1. hexagonal hafnium diboride: LDA (remark: without LO-TO splitting) highest phonon wavenumber at q = 0 (without LO–TO splitting) 830 cm-1
2. cubic ordered Cd0.5Zn0.5 (Fd-3m, #227): GGA-PBEsol (remark: without LO-TO splitting) highest phonon wavenumber at q = 0 (without LO–TO splitting) 121 cm-1
3. hexagonal Ta2VN3 (P-6m2, #187): GGA-PBEsol (remark: without LO-TO splitting) highest phonon wavenumber at q = 0 (without LO–TO splitting) 644 cm-1
4. L12 Ni3Sn: PET-OMAD-S (machine-learned potential) (remark: without LO-TO splitting) highest phonon wavenumber at q = 0 (without LO–TO splitting) 258 cm-1
5. trigonal ordered Cd0.5Mg0.5S (P3m1, #156): GGA-PBEsol (remark: without LO-TO splitting) highest phonon wavenumber at q = 0 (without LO–TO splitting) 328 cm-1
6. L10 titanium aluminide: GGA-PBE (remark: without LO-TO splitting) highest phonon wavenumber at q = 0 (without LO–TO splitting) 299 cm-1
7. cubic ScZnSb (F-43m, #216): PET-OMat-S (machine-learned potential) (remark: without LO-TO splitting) highest phonon wavenumber at q = 0 (without LO–TO splitting) 176 cm-1
8. alpha-copper indium diselenide: GGA-PBEsol (remark: without LO-TO splitting) highest phonon wavenumber at q = 0 (without LO–TO splitting) 211 cm-1; vs observed: highest zone-centre phonon = 212 cm⁻¹ (unpolarised far-infrared reflectivity)